Computed values

Calculations on ordered Ta0.5Nb2.5S4 in No. 6 with PBEsol yield a formation energy from the elements of -1.25 eV atom⁻¹.
Calculations on the (101) surface of AgBiOSe in P4/nmm (7.3 Å film) with HSEsol+SOC yield an E_vac − E_VBM of 5.33 eV.
Calculations on Cs at the Ba position (Cs_Ba) (14-fold site) in Ba5Bi3 in No. 193 (1 in 20) with PBEsol yield a substitutional energy of 0.73 eV.
Calculations on SrCaCdP2 in No. 36 with PET-OMat-S (machine-learned potential) yield a K0 of 45 GPa.
Calculations on a neutral Cl monovacancy (V_Cl) (site 2 of 3) in TaCl4 in No. 12 (40-atom cell, Cl-rich) with PET-OMat-S+D3(BJ) (machine-learned potential) yield an E_f of 3.25 eV.
Calculations on LaCO3F in No. 189 with PBEsol yield a mean atomic volume of 12.2 Å³/atom.
Calculations on N at the O position (N_O) in Rb3WO3F3 in No. 146 (1 in 9) with HSE06 yield a calculated largest Eg near the Fermi energy of 2.706 eV, a calculated E_gap (HOMO-LUMO) of 2.111 eV and a total spin moment per cell of 1 Bohr magnetons.
Calculations on a neutral As antisite on the Te site (As_Te) in IrAsTe in No. 14 (24-atom cell, from the pure elements) with r²SCAN yield an E_f of 0.43 eV.
Calculations on the (11-20) facet of ordered Cd0.4Zn0.6Se in No. 160 (6.1 Å film) with HSE06 yield a calculated energy band gap of 2.61 eV.
Calculations on Cu at the Zn position (Cu_Zn) in Ag2ZnSiS4 in No. 7 (1 in 4) with HSE06 yield a calculated largest Eg near the Fermi energy of 2.193 eV, a calculated E_gap (HOMO-LUMO) of 0.534 eV, a total spin moment per cell of 1 Bohr magnetons and a largest local magnetic moment (spin contribution) of 0.411 Bohr magnetons. Measurements on undoped Ag2ZnSiS4 (Pc) find an optical gap of 3.28 eV (at an unstated temperature, by diffuse reflectance spectroscopy).
Calculations on Hf at the Ti position (Hf_Ti) in TiMnCu4In2 in No. 123 (1 in 4) with r²SCAN yield a DOS near EF (about ±0.4 eV) of 0.364 states/eV per atom, a near-EF spin polarization of 7.22 %, a total spin moment per cell of 17.56 Bohr magnetons and a largest local magnetic moment (spin contribution) of 4.107 Bohr magnetons.
Calculations on NbWMo2Te8 in No. 187 with optB88-vdW yield a DOS near EF (about ±0.4 eV) of 0.325 states/eV per atom.
Calculations on Ta at the Zr position (Ta_Zr) in ordered ZrSn0.5Si0.5Te in No. 115 (1 in 8) with SG4 yield a substitutional energy of 2.10 eV.
Calculations on Pb3Sn2SeTe4 in No. 44 with MACE-MPA-0 (machine-learned potential) yield a min. optical phonon freq. at Γ (imag. as negative) of -31.76 1/cm.
Calculations on a neutral Ir antisite on the Sc site (Ir_Sc) (14-fold site) in Sc3Ir2Zn in No. 123 (24-atom cell, from the pure elements) with r²SCAN yield an E_f of 1.73 eV.
Calculations on a neutral Sr antisite on the Ga site (Sr_Ga) in SrPt3Ga2 in No. 191 (36-atom cell) with r²SCAN yield a DOS near EF (about ±0.4 eV) of 0.289 states/eV per atom.
With HSE06, we obtain for SrMgZnGa2 in No. 119 a DOS near EF (about ±0.2 eV) of 0.341 states/eV per atom.
With LDA, we obtain for ordered SrPb2O2Br1.5Cl0.5 in No. 1 a formation energy from the elements of -2.01 eV atom⁻¹.
With WC, we obtain for the (1 0 0) facet of Ag5Cu3 in No. 107 (3.9 Å film) (remark: doubtful) a DOS near EF (about ±0.2 eV) of 0.279 states/eV per atom.
Calculations on Cd2OTe in No. 122 with r²SCAN yield a mass per unit volume of 6.378 g/cm3, a ⟨dNN⟩ of 2.382 Å, a unit-cell parameter a of 5.809 Å, a unit cell dimension c of 11.37 Å and an average bond length from Te to its 4 closest atoms of 2.843 Å.
With LDA, we obtain for Li2Sn3PbCl10 in No. 1 (remark: doubtful: it includes the strain energy of another functional's geometry) a formation energy from the elements of -1.42 eV atom⁻¹.
With LDA, we obtain for ZrTaMo2S8 in No. 187 a DOS near EF (about ±0.4 eV) of 0.287 states/eV per atom.
With r²SCAN, we obtain for a neutral Mg monovacancy (V_Mg) (next to 1 S and 3 Se) in ordered Mg0.5Cd0.5S0.5Se0.5 in No. 8 (36-atom cell) a total spin moment per cell of 2 Bohr magnetons and a largest local magnetic moment (spin contribution) of 0.348 Bohr magnetons.
With r²SCAN, we obtain for a neutral Ag antisite on the Cu site (Ag_Cu) (site 1 of 2) in AgCu4F8 in No. 12 (26-atom cell) (remark: doubtful: the average over energy may be far from the value at the Fermi level itself, and can even change the other way) a DOS near EF (about ±0.4 eV) of 0.319 states/eV per atom and a near-EF spin polarization of -86.76 %.